Calculated properties

| crystal | space group | case | experiment | functional | remark | result |
|---|---|---|---|---|---|---|
| monoclinic Si5C | P2/m | Sb substituting for Si (SbSi) (site 3 of 5), 1 in 20 | - | r2SCAN | - | lattice parameter along the a axis 6.318 Å; unit-cell parameter b 3.648 Å; lattice parameter c 8.802 Å; mean distance between the dopant and its 4 nearest neighbours 2.527 Å; change in average atomic volume 2.232 % |
| Li3Tl2Br5 | C2/m | neutral Br vacancy (site 3 of 3), 30-atom cell, from the pure elements | - | r2SCAN | - | defect formation energy 3.58 eV |
| In2Al3P4As | Imm2 | - | - | r2SCAN | doubtful | electron band mass 0.34 m_e |
| Cu7Al | R-3m | (11-20) surface, 3.9 Å film | - | EAM (force field) | - | surface formation energy 1.71 J/m2 |
| ZnSnP2 | Fdd2 | - | ZnSnP2 (chalcopyrite, I-42d): band gap 1.6 eV | vdW-DF-cx | - | calculated Eg 0.92 eV |
| monoclinic ZnMg5Be2S8 | C2 | - | - | HSE06 | - | ρ 2.403 g/cm³; average distance from each atom to its closest neighbor 2.242 Å; lattice parameter along the a axis 7.712 Å; unit-cell parameter b 10.72 Å; lattice parameter c 7.714 Å; conventional unit cell angle β 90.00 ° |
| In2Ga3P3As2 | R3m | neutral Ga vacancy (site 1 of 3), 40-atom cell | - | r2SCAN+D3(BJ)-ATM | - | calculated widest band gap in the vicinity of the Fermi level 0.558 eV; calculated energy gap between occupied and unoccupied states 0.000 eV |
| monoclinic NbHf8C6 | C2/m | - | - | r2SCAN | - | DOS within ~0.4 eV of EF 0.446 states/eV per atom |
| tetragonal SnCuAg2 | P4/mmm | Mn substituting for Cu (MnCu), 1 in 8 | - | r2SCAN | - | DOS within ~0.4 eV of EF 0.287 states/eV per atom; spin polarisation near the Fermi level -3.53 %; total spin magnetic moment of the cell 4.512 Bohr magnetons; highest spin moment of any atom 4.117 Bohr magnetons |
| orthorhombic MoMg3N4 | Pmn2_1 | Ga substituting for Mg (GaMg) (site 1 of 2), 1 in 12 | - | optB88-vdW | - | calculated widest band gap in the vicinity of the Fermi level 2.806 eV; calculated energy gap between occupied and unoccupied states 0.000 eV |
| SrYAgSTe2 | Cmcm | neutral Y vacancy, 36-atom cell, from the pure elements | - | MACE-MPA-0 (machine-learned potential) | doubtful: the cell, or its vacuum, may be too small for this result | defect formation energy 4.73 eV |
| tetragonal In4N2PAs | P-42m | S substituting for P (SP), 1 in 4 | - | r2SCAN | - | lattice parameter along the a axis 5.491 Å; lattice parameter c 5.530 Å; mean distance between the dopant and its 4 nearest neighbours 2.591 Å; change in average atomic volume 0.217 % |
| Cd4Hg3SeTe6 | P1 | neutral Te vacancy (site 3 of 6), 28-atom cell | - | N12 | - | calculated widest band gap in the vicinity of the Fermi level 0.581 eV; calculated energy gap between occupied and unoccupied states 0.581 eV |
| L12 Ni3Ge | Pm-3m | Pt substituting for Ge, 1 in 8 | - | r2SCAN | - | substitution energy 1.57 eV |
| monoclinic Fe3Ge2 | C2/m | - | - | r2SCAN | - | DOS within ~0.4 eV of EF 0.488 states/eV per atom; spin polarisation near the Fermi level -12.30 %; highest spin moment of any atom 2.441 Bohr magnetons |
| δ-SnAu | - | Ni substituting for Au (NiAu), 1 in 16 | - | PBEsol+DMFT | - | max. long-lived d moment (PM state) 0.043 Bohr magnetons; maximum instantaneous local moment of a d shell 0.949 Bohr magnetons |